DFT results

At the PBE+D3(BJ) level, a nanosheet of monoclinic Hf₂SSe₂Te in Cm (1L nanosheet) shows an energy of cleavage of 0.41 J/m2.

According to DFT (LDA), the (001) surface of orthorhombic NiGe in Pnma (5.7 Å film) has an electron work function of 4.47 eV.

According to DFT-PBEsol, the tetragonal ordered Ta₀.₅Nb₀.₅Se₄ (100) surface in P422 (d_slab = 5.9 Å) has a N(E) within ~0.2 eV of E_F of 0.364 states/eV per atom.

According to MACE-MPA-0+D3(BJ) (machine-learned potential), substitutional antimony on the tungsten site (SbW) in a sheet of WSeTe (substitution level 1/12) has a ΔE_sub of 2.00 eV.

According to DFT-PBEsol, t-HfO₂ has a theoretical smallest direct gap of 4.717 eV. In the lab, HfO2 (monoclinic, P21/c) shows a smallest direct gap of 5.61 eV (powder, 300 K, diffuse reflectance).

At the DFT-r2SCAN level, the trigonal EuCd₂As₂ (0001) surface in P-3m1 (d_slab = 21.3 Å) (remark: doubtful) shows a N(E) within ~0.2 eV of E_F of 0.104 states/eV per atom and a spin polarisation near the Fermi level of 80.77 %.

According to PBEsol+D3, the trigonal ordered In₀.₇₅Al₀.₂₅P (11-20) surface in P3m1 (d_slab = 8.1 Å) has a conduction band minimum below the vacuum level of 3.60 eV.

According to PBE0@PBE, trigonal Mg₂Zn₂S₃Se in P3m1 has a theoretical smallest direct gap of 3.782 eV.

According to DFT-PBE, monoclinic InAlGa₂P₄ in Cm has a lattice parameter a of 14.74 angstrom, a unit cell dimension b of 3.957 angstrom, a unit-cell parameter c of 6.871 angstrom, a density of 3.793 g/cm3, a mean nearest-neighbour distance of 2.404 angstrom and a conventional unit-cell parameter β of 117.7 °.

At the DFT-PBE level, the half-Heusler MgPtSb (110) surface (d_slab = 4.5 Å) shows a N(E) within ~0.2 eV of E_F of 0.619 states/eV per atom.

At the DFT-PBEsol level, tetragonal Pb₂SnHfO₆ in P4mm shows a formation energy of -2.01 eV/atom.

At the DFT-r2SCAN level, substitutional antimony on the sulfur site (SbS) (site 1 of 6) in trigonal Cd₅HgS₆ in P3m1 (substitution level 1/18) shows a ΔE_sub of 2.90 eV.